orthorhombic Pb3O4: theory against experiment

Volume. Calculations give 18.08 Å³/atom with r²SCAN+rVV10 and 18.55 Å³/atom with PBEsol. Measurements give 18.17 Å³/atom (140 K, diffraction) and 18.19 Å³/atom (200 K, diffraction).